[r²SCAN+rVV10] Rh2Se9Cl6 (I41/a): theoretical band gap = 1.78 eV
[DFT (r2SCAN)] MoNi2Rh (Pmm2): theoretical band gap = 0.00 eV
[hybrid DFT (HSE06)] Ag3PTe4 (Pmn21): theoretical band gap = 0.63 eV
[an optimally tuned hybrid with spin-orbit coupling] BaBi2O6 (P-31m): theoretical band gap = 3.39 eV [observed: optical gap 2.6 eV (diffuse reflectance)]
[GW (G0W0 from HSE06)] O10Pb4Ti (P-1), start: HSE06: theoretical band gap = 1.61 eV
[hybrid DFT (HSE06)] spinel Fe2GeO4: theoretical band gap = 2.15 eV [observed: optical gap 2.3 eV (spinel, single crystal, approximate, optical absorption edge)]
[DFT (r2SCAN)] Cd4F6O (P4_2/nmc): theoretical band gap = 2.50 eV
[PBE0] Ba7CaO16 (Cm): theoretical band gap = 4.82 eV
[hybrid DFT (HSE06)] BiCaLi (Pnma): theoretical band gap = 1.09 eV
[hybrid DFT (HSE06)] Al2Se2SrTe2 (Cccm): theoretical band gap = 2.92 eV
[hybrid DFT (HSE06)] Ag2Pd6S (Fm-3m): theoretical band gap = 0.00 eV
[hybrid DFT (HSE06)] CrO40S8Ti7 (P1): theoretical band gap = 2.38 eV
[hybrid DFT (HSE06)] enargite-type Cu3PS4: theoretical band gap = 2.47 eV
[HSE06+D3] BrH2HoO2 (P2_1/m) (remark: 4f levels left out): theoretical band gap = 5.19 eV
[DD-r²SCANH with spin-orbit coupling] CsCuSe4 (P2_12_12_1): theoretical band gap = 2.21 eV
[hybrid DFT (HSE06)] delafossite AgGaO2 (R-3m): theoretical band gap = 2.00 eV [observed: band gap 2.38 eV (α, delafossite)]
[r²SCAN+rVV10] KLiS (P4/nmm): theoretical band gap = 3.75 eV
[hybrid DFT (HSE06)] Sr2TaN3 (C2/c): theoretical band gap = 3.52 eV
[DFT (r2SCAN)] Rb2SrZn2O4 (C2/m): theoretical band gap = 2.42 eV
[DFT (r2SCAN)] B2 LuRh: theoretical band gap = 0.00 eV
[hybrid DFT (HSE06)] O2RbSc (P6_3/mmc): theoretical band gap = 5.09 eV
[hybrid DFT (HSE06)] Ni15O32RhSi8 (P-1): theoretical band gap = 2.61 eV
[DFT (r2SCAN)] LuYO2F2 (R3m): theoretical band gap = 5.62 eV
[hybrid DFT (HSE06)] Al15CuO32Sn8 (P1): theoretical band gap = 1.41 eV
[hybrid DFT (HSE06)] Cl3CsOsRe2Se4 (Cc): theoretical band gap = 2.68 eV
[optB86b-vdW] monoclinic AsGe: theoretical band gap = 0.20 eV [observed: band gap 0.8 eV (monoclinic layered, single crystal, 77 K, scanning tunnelling spectroscopy)]
[hybrid DFT (HSE06)] HgS2Zn (R3m): theoretical band gap = 1.42 eV
[HSE06+D3] luzonite-type As4Ga3In: theoretical band gap = 1.16 eV [observed: In0.25Ga0.75As (alloy, F-43m): band gap 1.18 eV (film, strained on GaAs, optical measurement)]
[r²SCAN+rVV10] CaNi3Al2 (P6/mmm): theoretical band gap = 0.00 eV
[DD-r²SCANH with spin-orbit coupling] Mg2ZnTe3 (Cc): theoretical band gap = 3.20 eV
[hybrid DFT (HSE06)] Cs2Zn3SnP4 (Ibam): theoretical band gap = 0.95 eV
[hybrid DFT (HSE06)] Mg4Se3Te (R3m): theoretical band gap = 2.43 eV